First-principles data

[DFT-PBEsol] ordered InP0.5As0.5 (space group R-3m): electronic DOS in a window of about ±0.2 eV centered on the Fermi energy = 0.527 states/eV per atom, avg. Fermi velocity v_F = 7.176 10⁵ m/s, Voigt–Reuss–Hill shear modulus = 32.45 GPa, Young's modulus E in the Hill approximation = 85.43 GPa, C11 = 119.7 GPa, C12 = 50.71 GPa
[DFT (LDA)] KO3Br (space group R3m): volume = 15 Å³/atom; vs observed: volume = 16.95 Å³/atom (diffraction)
[DFT (r2SCAN)] hexagonal close-packed Os, +0.8% biaxial strain in the (0001) plane: ρ(300 K) = 8 μΩ cm; vs observed: unstrained Os (hexagonal close packed, P63/mmc): resistivity = 9.5 μΩ cm (293 K)
[DFT (r2SCAN)] w-BN (space group P6_3mc), -3.6% biaxial strain in the (10-10) plane: ΔE vs. the undeformed cell = 55.98 meV per atom, mean in-plane stress σ_∥ (positive = tensile) = -44.39 GPa
[HSE06@PBE] zinc-blende GaP (space group F-43m), at 2 GPa: calculated minimum vertical band gap = 3.001 eV; vs observed: GaP (zincblende, F-43m) at ambient pressure: smallest direct gap = 2.8 eV (0 K)
[DFT (r2SCAN)] ordered Cd0.5Hg0.5Se (space group P-4m2): volume = 29 Å³/atom
[PBE+SOC] NaZnSb (space group P4/nmm): electronic DOS in a window of about ±0.2 eV centered on the Fermi energy = 0.097 states/eV per atom
[DFT-PBE] BAlPSb (space group P3m1): heat of formation = -0.1 eV per atom
[GFN1-xTB (tight binding)] hexagonal diamond Si, +2.4% uniaxial strain along [11-20]: ΔE vs. the undeformed cell = 4.835 meV per atom, uniaxial tensile stress (negative in compression) = 2.892 GPa
[DFT-PBEsol] 2H-Si0.5Ge0.5: Voigt–Reuss–Hill shear modulus = 57.37 GPa, Young's modulus E in the Hill approximation = 139.4 GPa, C11 = 168.0 GPa, C12 = 45.55 GPa, C13 = 28.77 GPa
[vdW-DF2] Pt3Ni2 (space group P-3m1): electronic DOS in a window of about ±0.2 eV centered on the Fermi energy = 2.274 states/eV per atom
[DFT-PBEsol] TaMoCO (space group P3m1), on the lattice of TaMoCN: electronic DOS in a window of about ±0.2 eV centered on the Fermi energy = 0.511 states/eV per atom, avg. Fermi velocity v_F = 4.097 10⁵ m/s, c-axis unscreened plasma energy = 3.220 eV, bulk resistivity × MFP, directional mean = 8.943 10⁻¹⁶ Ω m², ρ_0λ within the basal plane = 7.100 10⁻¹⁶ Ω m², ρλ figure of merit for c-axis transport = 18.60 10⁻¹⁶ Ω m²
[DFT-PBEsol] Ir, +1.8% shear strain between [001] and [110]: ρ(300 K) = 4 μΩ cm; vs observed: unstrained Ir (Fm-3m): resistivity = 5.3 μΩ cm (298 K, near room temperature)
[HSE06@PBE] BaAlGeH (space group P3m1), +1% biaxial strain in the (0001) plane: calculated VBM–CBM gap = 1.1 eV
[Stillinger-Weber (force field)] cubic CdS (space group F-43m), -1.5% biaxial strain in the (111) plane: ΔE vs. the undeformed cell = 4.961 meV per atom, mean in-plane stress σ_∥ (positive = tensile) = -2.178 GPa
[PET-OMAD-S (machine-learned potential)] AlBP2 (space group P-4m2): Debye temperature from elastic constants = 635.6 K